Computed values

Ga<sub>5</sub>AlP<sub>6</sub> (R3, rhombohedral)
functional: PET-OMat-S (machine-learned potential)
volume per atom: 20.9 Å³ per atom

HfGeSi2O8 (Imm2)
functional: PET-MAD-S 1.6+D3(BJ) (machine-learned potential)
volume per atom: 9.3 Å³ per atom

stishovite (silica) (P4<sub>2</sub>/mnm, tetragonal)
functional: PBEsol
volume per atom: 7.9 Å³ per atom
expt.: volume = 7.75 Å³/atom (diffraction)

ScAuGe (P63mc), at 5 GPa
functional: TPSS
volume per atom: 17.8 Å³ per atom
expt.: ScAuGe (P63mc) at ambient pressure: volume = 18.34 Å³/atom (diffraction)

InN (indium nitride) (F-43m, cubic), under uniaxial strain of +1% in the [111] direction
functional: GFN1-xTB (tight binding)
volume per atom: 17.5 Å³ per atom
expt.: unstrained InN (P63mc): volume = 15.39 Å³/atom (diffraction)

MgInAlO<sub>4</sub> (R3m, rhombohedral), P = 4 GPa
functional: PBE
volume per atom: 11.4 Å³ per atom

Mn<sub>3</sub>GaN (manganese gallium nitride) (Pm-3m, cubic)
functional: PBE
volume per atom: 10.8 Å³ per atom
expt.: volume = 11.85 Å³/atom (diffraction)

AlScN<sub>2</sub> (C2/m, monoclinic)
functional: PET-MAD-S 1.6+D3(BJ) (machine-learned potential)
volume per atom: 9.7 Å³ per atom

Ge9Si (I-4m2), +1.2% biaxial strain in the (001) plane
functional: Tersoff (force field)
volume per atom: 22.7 Å³ per atom

Be (Im-3m)
functional: PET-OMat-S (machine-learned potential)
volume per atom: 7.8 Å³ per atom
expt.: Be (P63/mmc): volume = 8.11 Å³/atom (diffraction)

TiV<sub>2</sub>As (I4/mcm, tetragonal)
functional: PBE
volume per atom: 14.7 Å³ per atom

Mn3FeF8 (P2/m)
functional: SevenNet-l3i5 (machine-learned potential)
volume per atom: 13.5 Å³ per atom